Computed values

| crystal | symmetry | system | theory | remark | result | measured |
|---|---|---|---|---|---|---|
| (001)-oriented C54 TiSi₂ surface | Fddd | thickness t = 8.5 Å | GGA-PBE | - | workfunction 3.7 eV | TiSi2 (Fddd): work function = 4.1 eV |
| NaSbSSe | R3m | - | PET-OMat-S (machine-learned potential) | - | G_VRH 20.96 GPa; Hill-averaged Young's modulus 53.11 GPa; c11 77.03 GPa; c12 25.13 GPa; c13 22.98 GPa; c33 51.79 GPa | - |
| (001)-oriented Na₃PS₄ surface | I4̄3m | thickness t = 17.3 Å | PBE0@PBE | - | calculated lowest direct bandgap 4.241 eV | bulk Na3PS4 (P-421c): band gap = 4.05 eV (powder, UV-vis diffuse reflectance) |
| Zn2PI | P3m1 | (11-20) surface, 6.1 Å film | revPBE+D3 | - | E_vac − E_CBM 3.2 eV | - |
| Pd₂Pt₃ | C2/m | Li_Pd, 1 out of 12 | GGA-PBEsol | - | near-Fermi-level density of states (DOS, window half-width ≈ 0.4 eV) 1.387 states/eV per atom | - |
| ordered Hf₀.₅Zr₀.₅O₂ | P4̄m2 | neutral V_Hf, +2.4% biaxial (001) strain, 48-atom supercell, elemental reference states | DFT-LDA | - | E_form 16.9 eV | - |
| PbI₂ | P6₃mc | two-dimensional crystal, 4 ML | PBE+D3(BJ) | - | calculated lowest direct bandgap 2.279 eV | bulk PbI2 (4-layer polytype, P63mc): band gap = 2.56 eV (4.2 K) |
| Al₂Ga₄SbPAs₄ | C2 | - | GFN1-xTB (tight binding) | - | B0 61 GPa | - |
| TaAgCu₂S₂Te₂ | P2 | - | DFT-LDA | - | electron effective mass 1.05 m_0 | - |
| ZnO | P42/mnm | (100) surface, 11.2 Å film | DFT-LDA | - | calculated E_gap 1.0 eV | bulk ZnO (phase not stated): band gap = 3.4 eV (bulk, experimental value) |
| wurtzite InAs | P63mc | (11-20) surface, 8.7 Å film | PBE+D3(BJ) | - | calculated E_gap 1.0 eV | InAs (wurtzite, P63mc): band gap = 0.44 eV (nanostructure, 300 K, polarized photocurrent spectroscopy) |
| (010)-oriented AlGa₂AsSb₂ surface | Imm2 | thickness t = 4.2 Å | WC | - | E_vac − E_CBM 3.7 eV | - |
| CoMnP | Pnma | - | PET-OMat-S (machine-learned potential) | - | volume 11 Å³/atom | volume = 11.64 Å³/atom (diffraction) |
| ordered MoS₀.₅Se₁.₅ | P3m1 | - | r2SCAN+rVV10 | - | calculated largest energy gap near the Fermi level 0.767 eV; calculated occupied-unoccupied gap 0.767 eV | - |
| (112̄0)-oriented CuCaP surface | P6₃/mmc | thickness t = 6.0 Å | r²SCAN | - | surface energy σ 1.3 J m-2 | - |
| ordered Mg₀.₅Hg₁.₅SO | P3m1 | - | DFT-LDA | - | maximum phonon frequency at Γ (simulation cell) 422.6 1/cm | - |
| Be5Zr | P6/mmm | neutral Zr vacancy, 54-atom cell, Zr-rich | r²SCAN | doubtful | E_form 4.3 eV | - |
| (101̄0)-oriented TaZrC₂ surface | R3̄m | thickness t = 3.7 Å | GGA-PBE | - | surface energy σ 2.8 J m-2 | - |
| ordered Mg₀.₅Zn₀.₅Se | P3m1 | - | PET-OMAD-S (machine-learned potential) | - | c44 14.32 GPa | - |
| (101̄0)-oriented K₂GeF₆ surface | P3̄m1 | thickness t = 9.7 Å | HSE06@PBE | - | calculated E_gap 8.3 eV | - |
| AsPTe₃ | - | neutral V_Te (next to 3 P) in a sheet, calculated in a cell of 30 atoms | GGA-PBE | doubtful: the k-mesh, or the interpolation on it, may be too coarse | workfunction 3.9 eV | - |
| 2H-CoBaO₃ | P6₃/mmc | Sr_Ba, 25% Sr doping | optB88-vdW | doubtful: the cells may differ in a second way, such as a distortion that only some of them made, so their differences needn't come from the stated change | near-Fermi-level density of states (DOS, window half-width ≈ 0.4 eV) 0.443 states/eV per atom | - |
| GeBi₂Te₄ | R3̄m | Sb_Ge, 1 out of 4 | DFT-LDA | - | ΔE_sub 0.4 eV | - |
| geikielite (TiMgO₃) | - | (0001) slab, thickness t = 9.2 Å | GGA-PBE | - | VBM depth below vacuum 5.9 eV | - |